Pb₄SeTe₃ in P4/mmm, -1.5% (110) biaxial strain
functional: r2SCAN+rVV10
theoretical band gap: 0.48 eV

TaRh2 in Cmcm, -2.4% biaxial strain in the (010) plane
functional: HISS
theoretical band gap: 0.00 eV

W₂IrRu in P4/mmm
functional: DFT-HSE06
theoretical band gap: 0.00 eV

rosiaite-type strontium metaantimonate
functional: DFT-HSE06
theoretical band gap: 4.78 eV
observed: band gap 5.0 eV (powder, optical)